zinc-blende SnC / PBEsol / calculated smallest direct gap: 0.776 eV
In2TeSe, sheet, +2.25% biaxial strain in its plane / HSEsol / calculated smallest direct gap: 1.653 eV
potassium chloride KCl / HSE06 / calculated smallest direct gap: 6.657 eV [measured: band gap = 8.68 eV (from Wannier series limit, n=1 and 2 lines, optical exciton series)]
Pb3SeTe2 (space group P-3m1), at 1 GPa / HSE06 / calculated smallest direct gap: 1.065 eV
rock-salt RbBr, at 4 GPa / GW (G₀W₀@PBE) / calculated smallest direct gap: 7.098 eV [measured: RbBr (NaCl structure, Fm-3m) at ambient pressure: band gap = 7.2 eV]
cadmium aluminum hafnium oxide CdAl2HfO6 (space group P-3m1), +1.5% biaxial strain in the (0001) plane / PBEsol / calculated smallest direct gap: 1.674 eV
Pb2AlNbO6 (space group P4/mmm) / PBE0@PBE / calculated smallest direct gap: 3.004 eV
Sc3InGaN5 (space group Cm), +2.4% biaxial strain in the (001) plane / revPBE / calculated smallest direct gap: 1.434 eV
SiO2 (space group P213), +2.4% uniaxial strain along [110], other dimensions held / PBEsol / calculated smallest direct gap: 5.501 eV [measured: unstrained SiO2 (P42/mnm): optical gap = 8.75 eV (single crystal, 290 K, optical absorption threshold)]
In5AlN6 (space group P-4m2), +1.5% biaxial strain in the (001) plane / r2SCAN / calculated smallest direct gap: 0.324 eV
silver tantalum niobium oxide Ag2TaNbO6 (space group R3) / PW91 / calculated smallest direct gap: 1.760 eV
GaInCl2Br2 (space group C2/m), -1% biaxial strain in the (100) plane / GLLB-SC / calculated smallest direct gap: 2.960 eV
α-Si3N4, +2% biaxial strain in the (0001) plane / PBE / calculated smallest direct gap: 4.320 eV [measured: unstrained Si3N4 (P31c): optical gap = 5.6 eV (powder, diffuse reflectance edge)]
La2Zr2O7 (space group Fd-3m), +3% uniaxial strain along [001] / mBJ / calculated smallest direct gap: 4.589 eV
Sn2SiGeO8 (space group Pmmm) / PBEsol / calculated smallest direct gap: 1.075 eV
MgSiO3 (space group R32), +1.2% uniaxial strain along [1-100] / HSE06@PBE / calculated smallest direct gap: 6.880 eV [measured: unstrained MgSiO3 (enstatite, Pbca): band gap = 8.8 eV (300 K, normal-incidence specular reflectance)]
tantalum niobium oxide Ta3NbO10 (space group Amm2), -3.6% biaxial strain in the (001) plane / HSE06@PBE / calculated smallest direct gap: 5.006 eV
zirconium titanium oxide ZrTiO4 (space group P21/m), at 3 GPa / PBE (remark: doubtful: the cell's symmetry or starting geometry may have kept it from a lower structure) / calculated smallest direct gap: 3.151 eV [measured: ZrTiO4 (alloy, Pbcn) at ambient pressure: band gap = 3.65 eV (diffuse reflectance at room temperature)]
indium gallium phosphide In3GaP4 (space group P3m1), +2% uniaxial strain along [1-100] / HSE06@PBE / calculated smallest direct gap: 0.961 eV [measured: In0.75Ga0.25P (P63mc): band gap = 1.6 eV (nanostructure, 10 K, photoluminescence assigned to band-to-band emission)]
rhombohedral AlLaO3, +2.25% uniaxial strain along [11-20] / GW (G₀W₀@PBE) / calculated smallest direct gap: 5.270 eV [measured: unstrained AlLaO3 (R-3c): band gap = 5.6 eV (single crystal, optical measurement)]
indium gallium aluminum oxide In2GaAlO6 (space group Cm), +0.75% uniaxial strain along [010] / HSE06@PBE / calculated smallest direct gap: 3.622 eV
Ag4FCl3 (space group P4/mmm) / PBEsol / calculated smallest direct gap: 1.899 eV
In3GaTe2Se2 (space group P3m1), -4.5% uniaxial strain along [1-100] / HSE03 / calculated smallest direct gap: 0.927 eV
lithium lead oxide Li8PbO6 (space group R-3), -2% biaxial strain in the (11-20) plane / HSE06@PBE / calculated smallest direct gap: 4.348 eV
NbTaLiNaO6 (space group R3) / PBE / calculated smallest direct gap: 3.258 eV
sodium magnesium gallium oxide NaMgGaO3 (space group C2/c) / optB86b-vdW / calculated smallest direct gap: 2.480 eV
tantalum niobium vanadium oxide TaNbV2O10 (space group Pm), +1.2% biaxial strain in the (100) plane / r²SCAN+D3(BJ)-ATM / calculated smallest direct gap: 2.090 eV
Ru-Sn compound RuSn2 (space group P42/mnm) / r2SCAN (remark: doubtful: the gap is so narrow that the bands may be crossed or inverted) / calculated smallest direct gap: 0.800 eV
rock-salt PbTe (space group Fm-3m) / GW (G₀W₀@PBE) / calculated smallest direct gap: 0.904 eV [measured: smallest direct gap = 0.32 eV (rocksalt, 300 K, direct)]
yttrium scandium gallium nitride Y3Sc4GaN8 (space group Pmmm), -1% uniaxial strain along [100] / HSE06+D3(BJ)-ATM / calculated smallest direct gap: 1.129 eV
lead zinc oxide PbZnO2 (space group P4mm) / HSE06@PBE / calculated smallest direct gap: 3.184 eV
scandium indium oxide ScInO3 (space group P63/mmc) / GW (G₀W₀@PBE) / calculated smallest direct gap: 3.354 eV